* AuHg2BSe4 (I-4): MACE-MPA-0 (machine-learned potential) volume per atom 25.1 Å3/atom
* V2AuCu (P4/mmm): DFT (LDA) volume per atom 13.2 Å3/atom
* monoclinic ZnInGaZrN₄ (Pm, No. 6): DFT (PBEsol) lowest zone-centre optic mode frequency (negative when imaginary) 95.25 cm-1
* monoclinic strontium hafnium zirconium oxide Sr₂Hf₂ZrO₈ (C2/m, No. 12): hybrid DFT (HSE06) formation energy from the elements -3.44 eV/atom
* cubic intermetallic Hf₂CuGa (Fm3̄m, No. 225): PET-MAD-S 1.6 (machine-learned potential) arithmetic mean of the Voigt and Reuss shear moduli 16.35 GPa, Young's modulus (Voigt–Reuss–Hill average) 46.93 GPa, elastic constant C11 125.1 GPa, elastic constant C12 119.8 GPa, elastic constant C44 42.64 GPa, ν_VRH 0.436
* tetragonal Zn₂GaPN₄ (I4̄, No. 82): DFT (r2SCAN) effective mass of electrons 0.29 m₀
* PbGa2Te4 (Cccm): DFT (r2SCAN) (remark: without LO-TO splitting) ω_max(Γ) 233 cm-1
* trigonal intermetallic Zr₂PdPt₃Al₂ (P3m1, No. 156): OFR2 N(E) within ~0.2 eV of EF 0.567 states/eV per atom
* TiMoP2 (P-3m1): MACE-MPA-0 (machine-learned potential) volume per atom 14.5 Å3/atom
* monoclinic GeSn₂Se₆ (C2/m, No. 12): SCAN+rVV10 computed lowest direct bandgap 0.511 eV
* rhombohedral indium telluride InTe (R3̄m, No. 166): r²SCAN+D3(BJ) formation energy from the elements -0.45 eV/atom; vs measured: InTe (I4/mcm): formation enthalpy = -71.2 kJ/mol (298.15 K, direct synthesis in a calorimetric bomb)
* monoclinic barium phosphide BaP₃ (C2/m, No. 12): hybrid DFT (HSE06) computed band-gap energy 1.20 eV
* trigonal yttrium zirconium tin carbide YZrSnC (P3̄m1, No. 164): PET-OMat-S (machine-learned potential) lowest zone-centre optic mode frequency (negative when imaginary) 53.22 cm-1
* trigonal Ge₂Y₂S₅ (P3̄m1, No. 164): LDA (VWN) effective mass of electrons 0.30 m₀
* Ti3RhNi2 (P4/mmm): SevenNet-l3i5 (machine-learned potential) elastic constant C44 36.57 GPa, ν_VRH 0.428
* cubic intermetallic V₆PtNi (Pm3̄, No. 200): DFT (r2SCAN) N(E) within ~0.2 eV of EF 1.298 states/eV per atom
* orthorhombic CdSiPBi (I2₁2₁2₁, No. 24), uniaxially strained by +1.2% along [010]: DFT (PBEsol) lowest zone-centre optic mode frequency (negative when imaginary) 30.57 cm-1
* tetragonal neodymium copper germanide NdCu₂Ge₂ (I4/mmm, No. 139): hybrid DFT (HSE06) magnetization M 0.61 μ_B/atom
* tetragonal LuSbO₄ (I4₁/a, No. 88): vdW-DF2 (remark: doubtful: the cell is unstable against strain in DFT) K0 129 GPa
* tetragonal copper molybdenum arsenide Cu₃MoAs₂ (P4̄m2, No. 115): DFT (r2SCAN) lowest zone-centre optic mode frequency (negative when imaginary) 60.36 cm-1
* tetragonal intermetallic ScZrRuCo (P4mm, No. 99): DFT (PBEsol) lowest zone-centre optic mode frequency (negative when imaginary) 119.7 cm-1
* orthorhombic ordered W₀.₂₅Mo₀.₇₅ (Immm, No. 71): HSE03 lowest zone-centre optic mode frequency (negative when imaginary) 136.8 cm-1
* trigonal potassium thallium sulfide KTlS (P3m1, No. 156): DFT (r2SCAN) effective mass of electrons 0.30 m₀
* monoclinic niobium sulfide Nb₂S₅ (C2/c, No. 15): DFT (r2SCAN) (remark: without LO-TO splitting) ω_max(Γ) 432 cm-1
* orthorhombic intermetallic Mo₂RhAl (Pmmm, No. 47): DFT (r2SCAN) lowest zone-centre optic mode frequency (negative when imaginary) 91.78 cm-1
* Y4AsBiSb2 (Cmmm), -2.4% biaxial strain in the (001) plane: DFT (r2SCAN) volume per atom 28.0 Å3/atom
* Zn3S2Te (P3m1), -1.5% biaxial strain in the (0001) plane, other dimensions held: WC computed lowest direct bandgap 0.181 eV
* Zr4V3CrGe4 (C2/m): SevenNet-0 (machine-learned potential) (remark: doubtful: the cell and its end members may not have kept one structure) excess enthalpy over a mechanical mixture of I4/mmm ZrVGe and I4/mmm ZrCrGe -7.322 meV/atom
* orthorhombic SiTeS (I2₁2₁2₁, No. 24): hybrid DFT (HSE06) (remark: doubtful: it includes the strain energy of another functional's geometry) excess enthalpy over a mechanical mixture of I4̄2d SiS₂ and I4̄2d SiTe₂ 37.49 meV/atom
* Hf2TiTe6 (C2/m): r²SCAN+rVV10 volume per atom 29.7 Å3/atom
* KTlZn2F6 (Fm-3m): DFT (r2SCAN) excess enthalpy over a mechanical mixture of Pm3̄m KZnF₃ and Pm3̄m TlZnF₃ 1.203 meV/atom
* wurtzite InN (P63mc), +1.5% shear strain between [1-100] and [0001]: rev-vdW-DF2 lowest zone-centre optic mode frequency (negative when imaginary) 79.59 cm-1